r²SCAN+D3(BJ) predicts that C$_3$H$_5$Br$_5$NNb [No. 33] (remark: doubtful) has an electron effective mass m* of 3.59 m_e.
HSE06 gives LiHgSeH [No. 166] an electron effective mass m* of 0.16 m_e.
PBEsol gives strontium zirconium iron germanide (SrZrFe$_4$Ge$_4$) [No. 12] a computed energy band gap of 0.0 eV.
vdW-DF-cx predicts that tantalum niobium oxide (Ta$_3$NbO$_5$) [No. 8] has an electronic density of states near the Fermi level (within about 0.2 eV) of 0.321 states/eV per atom.
PBEsol gives a 2D sheet of ordered SnSe$_{0.75}$Te$_{0.25}$ (biaxial in-plane strain ε = +0.75%) an E$_{vac}$ − E$_{VBM}$ of 4.2 eV.
optB86b-vdW predicts that the Zn-Ni compound ZnNi$_5$ [No. 65] has a magnetic moment per atom of 0.3 μB/atom.
r2SCAN predicts that ordered Cd$_{0.6}$Hg$_{0.4}$S$_{0.6}$Te$_{0.4}$ [No. 119] (ε_[001] = +1.2%, uniaxial) has a V/N of 29 Å³ per atom.
PBEsol gives the Al-Mo compound AlMo [No. 166] an electronic density of states near the Fermi level (within about 0.4 eV) of 0.673 states/eV per atom and a relative energy E$_{rel}$ (reference: C2/m structure) of 136.5 meV atom⁻¹.
MACE-MPA-0 (machine-learned potential) gives RuAl3 [P63/mmc] (+2% biaxial strain in the (11-20) plane, other dimensions held) an E$_{strained}$ − E$_{unstrained}$ of 11.49 meV atom⁻¹ and a mean in-plane normal stress in the tension-positive convention of 5.710 GPa.
r2SCAN gives cobalt tungsten silicide (Co$_2$WSi$_3$) [No. 115] a V/N of 13 Å³ per atom.
LDA gives chalcopyrite CuGaTe$_2$ (ε_[110] = +1%, uniaxial) a computed E$_g$^dir of 0.182 eV. When unstrained CuGaTe2 (chalcopyrite, I-42d) is measured, the band gap is 1.18 eV.
PBEsol gives PdAu [R-3m] (+3% biaxial strain in the (11-20) plane) a V/N of 16 Å³ per atom.
MACE-MPA-0 (machine-learned potential) gives the Ni-Cu-Al compound Ni$_4$Cu$_5$Al$_3$ [No. 156] a V/N of 12 Å³ per atom.
LDA predicts that the Mn-Pd compound Mn$_3$Pd$_7$ [No. 12] (non-spin-polarized) (remark: doubtful: it includes the strain energy of another functional's geometry) has a total energy relative to the ferromagnetically initialized calculation of 804.5 meV per Mn atom.
TASK gives ZnAl$_4$As$_4$S [No. 160] (ε$_{biax}$ = -1.2% in the (0001) plane) a m$_h$* (harmonic average over directions) of 0.394 m_e.
PBEsol predicts that VTa3C3Si [R3m] has an electronic density of states near the Fermi level (within about 0.2 eV) of 0.521 states/eV per atom.
r2SCAN gives the Ba-Pt compound Ba$_4$Pt [No. 221] (ε$_{biax}$ = -0.75% in the (001) plane) a V/N of 51 Å³ per atom.
MACE-MPA-0 (machine-learned potential) predicts that Re3Ge [Pm-3n] has a V/N of 15 Å³ per atom.
HSE06 gives lead tin selenide (Pb$_3$SnSe$_4$) [No. 65] a computed energy band gap of 0.4 eV.
r²SCAN+D3(BJ) gives C$_4$H$_{12}$Ag$_2$N$_4$O$_8$Pt [No. 14] a V/N of 10 Å³ per atom. Measurements on it find a volume of 10.39 Å³/atom (120 K, diffraction).
r2SCAN predicts that magnesium lead tin telluride (MgPbSnTe$_3$) [No. 156] has an elastic tensor component C$_{13}$ of 32.86 GPa, an elastic tensor component C$_{33}$ of 70.31 GPa, an elastic tensor component C$_{44}$ of 30.85 GPa, a Hill-averaged Poisson ratio of 0.273, a polycrystalline P-wave velocity of 3.456 km s⁻¹ and a S-wave velocity of the polycrystalline material of 1.932 km s⁻¹.
r2SCAN predicts that the Sr-Cu-Al compound SrCu$_3$Al$_2$ [No. 191] has a V/N of 17 Å³ per atom.
r2SCAN gives zinc-blende MgSe (ε$_{biax}$ = -1.5% in the (001) plane) a median energy of optical excitations of 6.893 eV, an E$_{strained}$ − E$_{unstrained}$ of 1.921 meV atom⁻¹ and a mean in-plane normal stress in the tension-positive convention of -0.767 GPa.
r2SCAN gives lithium lutetium niobium oxide (LiLu$_2$NbO$_6$) [No. 14] an electron effective mass m* of 1.34 m_e.